PBE+D3(BJ) gives β-germanium nitride (space group No. 176) (P63/m symmetry prior to optimization) a volume of 12.6 Å3/atom.

rev-vdW-DF2 predicts that hexagonal Ga2InN3 (space group No. 193) (remark: doubtful) has a mh* (harmonic average over directions) of 4.164 m0.

LDA predicts that Ru3Ir2Co (space group C2/m) has a mean density of states in a window of roughly ±0.2 eV centred on EF of 1.045 states/eV per atom and a largest on-site spin moment of 0.003 Bohr magnetons.

Experiment gives YNbO4 (β-fergusonite, C2/c) at ambient pressure a density of 5.57 g/cm³ (calculated from cell). PBE gives YNbO4 (space group P-4m2) (at 12 GPa) a cell length a of 3.535 Å, a cell parameter along the c axis of 5.275 Å, a mass density of 6.191 g/cm^3, an average nearest-neighbor distance of 2.089 Å, a min. O–1NN distance of 2.018 Å and a maximum distance from O to its first-shell neighbors of 2.536 Å.

SCAN gives rhombohedral ordered NiGe0.25Si0.75 (space group No. 146) (remark: doubtful: it includes the strain energy of another functional's geometry) a formation energy per atom of -0.33 eV per atom.

PBEsol gives hexagonal Fe6GaSn (space group No. 187) (FM state) a cell length a of 5.240 Å, a cell parameter along the c axis of 4.204 Å, a mass density of 8.697 g/cm^3 and an average nearest-neighbor distance of 2.503 Å.

HSE06@PBE predicts that HgZn7SeTe7 (space group Pm) (-1% uniaxial strain along [001]) has a calculated Eg of 1.35 eV.

revPBE+D3(BJ) gives hexagonal lithium phosphide (space group No. 194) (+3% biaxial strain in (0001), no Poisson relaxation) (remark: without LO-TO splitting) a highest Γ-point phonon frequency of 565 1/cm.

As measured, GaN (P63mc) has a highest zone-centre phonon of 692 cm⁻¹ (300 K, inelastic x-ray scattering). PBE predicts that wurtzite GaN (space group P63mc) (remark: without LO-TO splitting) has a highest Γ-point phonon frequency of 677 1/cm.

PBEsol predicts that orthorhombic ordered In0.5Al0.5Sb (space group No. 31) ((100) biaxial strain, ε = +1.5%) has a minimum optical phonon frequency ω_min at the Γ point (imaginary modes negative) of 28.35 1/cm.

rev-vdW-DF2 gives orthorhombic O6Sn2TaTi (space group No. 25) a volume of 13.0 Å3/atom.

PW91 predicts that Sr2SnPbO6 (space group Pmm2) (remark: doubtful) has a mean density of states in a window of roughly ±0.2 eV centred on EF of 0.055 states/eV per atom.

LDA predicts that hexagonal Ag4Al5Cu (space group No. 187) (-2.25% uniaxial strain parallel to [0001]) has a mean density of states in a window of roughly ±0.2 eV centred on EF of 0.274 states/eV per atom.

LDA predicts that hexagonal AuMgP (space group No. 189) has a volume of 16.8 Å3/atom.

GLLB-SC predicts that orthorhombic ordered Al0.5Ga0.5P0.25Sb0.75 (space group No. 38) (at 0.5 GPa) has a calculated direct gap Eg,dir of 0.655 eV.

PBE gives MnP-type FeAs (space group Pnma) (-2.4% biaxial strain in the (010) plane) a maximum distance from Fe to its first-shell neighbors of 2.452 Å and an out-of-plane strain ε⊥ for the (010) orientation of 2.463 %.

In experiments on Hf0.5Zr0.5O2 (alloy, Pca21), the static permittivity is 33.66 (at 100 kHz, 12 nm ALD ferroelectric film between TiN electrodes, annealed at 500 °C, from butterfly-shaped voltage sweep, capacitance-voltage). PBE predicts that tetragonal ordered Hf0.5Zr0.5O2 (space group No. 115) has a static dielectric constant of 137.7.

EAM (force field) gives L10 PdPt (space group No. 123) ((001) biaxial strain, ε = +1.5%) a minimum optical phonon frequency ω_min at the Γ point (imaginary modes negative) of 121.9 1/cm.

PBE predicts that tetragonal Bi2ClLuO4 (space group No. 123) ((001) biaxial strain, ε = -0.5%) has an out-of-plane strain ε⊥ for the (001) orientation of 0.310 %.

Experimentally, PbTiO3 (P4mm) has a Debye temperature of 337 K (polycrystal, calorimetric, specific heat). MACE-MPA-0 (machine-learned potential) gives cubic lead titanate (Pm-3m starting model) a ΘD (elastic) of 476.2 K.

SevenNet-0 (machine-learned potential) gives Hf4CN (space group P2/c) a shear modulus (VRH average) of 54.75 GPa and a Hill Young's modulus EH of 147.6 GPa.

PBE gives tetragonal ordered MgS0.5Se0.5 (space group No. 115) a cell length a of 4.132 Å, a cell parameter along the c axis of 5.835 Å, a mass density of 2.661 g/cm^3, an average nearest-neighbor distance of 2.508 Å, a min. Se–1NN distance of 2.575 Å and a maximum distance from Se to its first-shell neighbors of 2.575 Å.

Measurements on Ga0.75Al0.25As (alloy, F-43m) find a band gap of 1.81 eV (film, 300 K, direct, reflectivity). PBE gives luzonite-type Ga0.75Al0.25As (at 2 GPa) a calculated direct gap Eg,dir of 0.672 eV.

PBEsol predicts that rhombohedral GaPt8SbSc2 (space group No. 160) (lattice parameters set to Lu2Pt8GaSb values) has an average nearest-neighbor distance of 2.702 Å and a mean bond length between the Sc site and its 16 nearest neighbours of 3.173 Å.

r²SCAN gives trigonal AgAuPdSn (space group No. 156) (remark: doubtful: it includes the strain energy of another functional's geometry) a formation energy per atom of 0.08 eV per atom.

PBE gives HfNbO4 (space group P-4m2) (on the lattice of HfTiO4) a mean density of states in a window of roughly ±0.2 eV centred on EF of 0.688 states/eV per atom.

PBE predicts that cubic Ge2LiO6Os (space group No. 225) has a mean density of states in a window of roughly ±0.2 eV centred on EF of 0.306 states/eV per atom.

PBE predicts that Cu2ZnSnS4 (space group I-4) (+4.5% uniaxial strain along [100]) has a strain energy per atom of 6.378 meV per atom and a σ_uniaxial (tensile > 0) of 2.347 GPa.

Experiment gives unstrained HfO2 (P21/c) a volume of 11.53 Å³/atom (diffraction). PET-OMat-S (machine-learned potential) gives tetragonal hafnium oxide (+1% uniaxial strain parallel to [001]) a volume of 11.3 Å3/atom.

When unstrained Bi2Te3 (R-3m) is measured, the smallest direct gap is 0.18 eV. r²SCAN gives Bi2Te3 (space group R-3m) (-1.2% biaxial strain in the (0001) plane) a calculated direct gap Eg,dir of 0.536 eV.

PBE predicts that orthorhombic BiO6Pb2Ta (space group No. 38) has a volume of 18.1 Å3/atom.

PBEsol predicts that tetragonal sodium lanthanum titanate (space group No. 121) (under uniaxial strain of -2.25% in the [001] direction, other dimensions fixed) has an average nearest-neighbor distance of 2.031 Å, a min. Ti–1NN distance of 1.905 Å and a maximum distance from Ti to its first-shell neighbors of 1.945 Å.